First-principles data

Within PBE, a 2D form of Cu₂Sb₂Se₅ (ε_biax = -2% in plane) is found to have a mean distance to the closest neighbouring atom of 2.674 Å, a thickness d from the bottommost to the topmost atom of 12.86 Å, a distance from copper to the closest atom in its first coordination shell of 2.595 Å and a maximum first-shell bond length around copper of 2.634 Å.

GaAl₅P₃As₃ in P3m1 was studied in HSEsol, where its calculated energy gap equals 1.91 eV.

Within PBE+U, SmMnO₃ in Pnma is found to have an atomic volume of 12.2 A^3/atom. Measurements on it find a volume of 11.78 Å³/atom (diffraction).

Ag₂PbO₂ in C2/c (uniaxial strain ε = -1% along [100]) was studied in WC, where its elastic strain energy equals 0.182 meV/atom and its σ_uniaxial (tensile > 0) equals -0.339 GPa.

C15 MgZn₂ in Fd-3m was studied in PBE, where its mean density of states in a window of roughly ±0.2 eV centred on E_F equals 0.229 states/eV per atom.

Within PBE+D3(BJ), V₂Ti₂S₇Se in P3m1 (constrained to the V₂Sn₂S₇Se lattice) is found to have a mean distance to the closest neighbouring atom of 2.437 Å and a Ti-site bond length averaged over the 6 nearest neighbours of 2.446 Å.

Within SevenNet-l3i5 (machine-learned potential), GeZr₂O₆ in Immm (remark: without LO-TO splitting) is found to have a highest Γ-point phonon frequency of 643 1/cm.

MnO₂ in P4₂nm (+2% equibiaxial strain in (001)) was studied in PBEsol+U, where its net magnetic moment μ equals 0.00 μB/atom.